{"formula": "Rb2K3AgO2Te", "sg": "Pmm2", "xc": "MACE-MPA-0 (machine-learned potential)", "formation enthalpy [eV per atom]": -1.06}
{"formula": "rhombohedral B6Nb2Ti", "sg": "R-3m, no. 166", "xc": "HISS+SOC", "density of states N(E) averaged over approximately EF ± 0.2 eV [states/eV per atom]": 0.199}
{"formula": "Ba2N2Br", "sg": "C2/c", "case": "-2.4% uniaxial strain along [100]", "xc": "r²SCAN", "lattice constant a [Å]": 15.70, "lattice parameter b [Å]": 4.427, "unit-cell edge length c [Å]": 7.273, "ρ [g cm⁻³]": 5.112, "average nearest-neighbor distance [Å]": 2.207, "minimum first-shell coordination distance d_min of Br [Å]": 3.380}
{"formula": "monoclinic AgO4TaTl2", "sg": "Cm, no. 8", "xc": "r²SCAN", "remark": "doubtful", "harmonic average of the effective mass of holes over crystal directions [m0]": 1.522}
{"formula": "YScAg2Ge2", "sg": "P3m1", "xc": "r²SCAN", "formation enthalpy [eV per atom]": -0.62}
{"formula": "K2SnH6", "sg": "P-3m1", "xc": "rMS-RPBEl", "harmonic average of the effective mass of holes over crystal directions [m0]": 1.009}
{"formula": "hcp iridium", "sg": "P6_3/mmc, no. 194", "case": "+2.4% biaxial strain in the (11-20) plane", "xc": "DFT-LDA", "density of states N(E) averaged over approximately EF ± 0.2 eV [states/eV per atom]": 1.235, "Fermi velocity averaged over the Fermi surface [10⁵ m/s]": 5.188}
{"formula": "tetragonal Ag2PbS4Sr", "sg": "I-42m, no. 121", "case": "+0.75% uniaxial strain along [100]", "xc": "r²SCAN", "frequency of the lowest Γ-point optical mode (negative values denote imaginary frequencies) [cm⁻¹]": 60.03}
{"formula": "trigonal AcLi2NaP2", "sg": "P-3m1, no. 164", "case": "-1.5% biaxial strain in the (0001) plane", "xc": "r²SCAN", "frequency of the lowest Γ-point optical mode (negative values denote imaginary frequencies) [cm⁻¹]": 102.5, "orientationally averaged electronic relative permittivity εr,∞": 8.454, "static refractive index n(0) averaged over directions": 2.908}
{"formula": "2H-molybdenum ditelluride", "xc": "PBEsol on HSE06 bands with spin–orbit coupling", "remark": "doubtful", "direction-averaged μe at room temperature [cm²/Vs]": 148.5}
{"formula": "orthorhombic nickel arsenic sulfide (NiAsS)", "sg": "Pmn2_1, no. 31", "xc": "SevenNet-l3i5 (machine-learned potential)", "remark": "without LO-TO splitting", "highest-frequency Γ mode without LO–TO splitting [cm⁻¹]": 303}
{"formula": "orthorhombic La2S2Se", "sg": "Immm, no. 71", "xc": "GGA-PBEsol", "harmonic average of the effective mass of holes over crystal directions [m0]": 0.640, "modulus of rigidity (Hill average) [GPa]": 14.77, "polycrystalline Young's modulus (Hill) [GPa]": 40.40, "ν (Hill average)": 0.368, "vL (polycrystal) [km/s]": 4.033}
{"formula": "tetragonal AlGaP2", "sg": "I-42d, no. 122", "case": "+1.5% biaxial strain in the (001) plane", "xc": "GGA-PBEsol", "strain energy Es [meV per atom]": 3.508, "mean biaxial stress (tension positive) [GPa]": 1.904}
{"formula": "monoclinic FeNi2Te4", "sg": "C2/m, no. 12", "xc": "GGA-PBEsol", "remark": "without LO-TO splitting", "highest-frequency Γ mode without LO–TO splitting [cm⁻¹]": 213}
{"formula": "trigonal lithium aluminum telluride (LiAlTe2)", "sg": "P-3m1, no. 164", "xc": "r2SCAN+D3(BJ)", "atomic volume [A^3/atom]": 23.7}
{"formula": "CaF2", "sg": "Fm-3m", "xc": "HSE06+BSE", "Eb (lowest direct exciton) [eV]": 1.227, "index of refraction at 589 nm (excitons included)": 1.528, "experiment": "exciton binding energy 1 eV (single crystal, from exciton peak to conduction band bottom, spectra accuracy about 0.6 eV, X-ray emission/quantum yield spectra), refractive index 1.43 (mean index)"}
{"formula": "orthorhombic Ge5Pb", "sg": "Imm2, no. 44", "xc": "r²SCAN", "formation enthalpy [eV per atom]": 0.11}
{"formula": "monoclinic SeTeW", "sg": "Pm, no. 6", "xc": "HSE06+D3(BJ)", "formation enthalpy [eV per atom]": -0.36}
{"formula": "orthorhombic Ba3Bi2CaSn2", "sg": "Fmmm, no. 69", "xc": "GGA-PBEsol", "formation enthalpy [eV per atom]": -0.71}
{"formula": "orthorhombic BaO10Si2Sr5", "sg": "Fmm2, no. 42", "case": "-1.2% biaxial strain in the (001) plane", "xc": "r²SCAN", "lattice constant a [Å]": 9.707, "lattice parameter b [Å]": 10.72, "unit-cell edge length c [Å]": 10.06, "ρ [g cm⁻³]": 5.020, "average nearest-neighbor distance [Å]": 2.031, "minimum first-shell coordination distance d_min of Si [Å]": 1.625}
{"formula": "orthorhombic Ga3InN4", "sg": "Pmm2, no. 25", "xc": "HSEsol", "calculated Eg (direct) [eV]": 1.981, "experiment": "Ga3InN4 (alloy, P63mc): band gap 2.55 eV (film, 105 nm, 295 K, optical transmission)"}
{"formula": "rhombohedral AlCdSbTe", "sg": "R3m, no. 160", "xc": "r²SCAN", "remark": "without LO-TO splitting", "highest-frequency Γ mode without LO–TO splitting [cm⁻¹]": 302}
{"formula": "Ba4Tl3InBi3As", "sg": "Cm", "xc": "r²SCAN", "formation enthalpy [eV per atom]": -0.78}
{"formula": "Mg2BeHgZn2Te6", "sg": "C2", "case": "+2.25% shear strain between [100] and [010]", "xc": "r²SCAN", "strain energy Es [meV per atom]": 1.193, "shear stress [GPa]": 0.563}